Computed values

Calculations on gaspéite (nickelous carbonate) with HISS yield a theoretical HISS band gap of 6.60 eV and a theoretical difference between the lowest direct and fundamental band gaps (E_dir − Eg) in HISS of 0.02 eV.
With r2SCAN+U, we obtain for Ac2CoMnO6 (P6_3mc, #186) an E_form of -2.79 eV per atom.
With r²SCAN, we obtain for Li2SiO3 (C2/m) an E_form of -2.66 eV per atom. Experiment gives Li2SiO3 (amorphous) a formation enthalpy of -376.7 kcal/mol, or -2.723 eV/atom (298 K, glass).
Calculations on Mn2VBr6 (Pnnm) with r2SCAN+U+rVV10 yield an E_form of -1.19 eV per atom.
Calculations on CuTe2Cl (P2_12_12, #18) with r2SCAN+rVV10 yield a D_calc of 5.17 g/cc, an energy relative to competing phases of 21 meV per atom and a cohesive energy Ec of 2.96 eV per atom.
Calculations on Na2MgSn (P6_3/mmc, #194) with PBE yield a V/N of 28.2 Å³ per atom. When it is measured, the volume is 27.85 Å³/atom (293 K, diffraction).
With PBE, we obtain for RbEuS2 (R-3m, #166) an E_form of -1.60 eV per atom.
With HSE06, we obtain for MgGa2Te4 (I-4, #82) a theoretical band gap of 2.17 eV.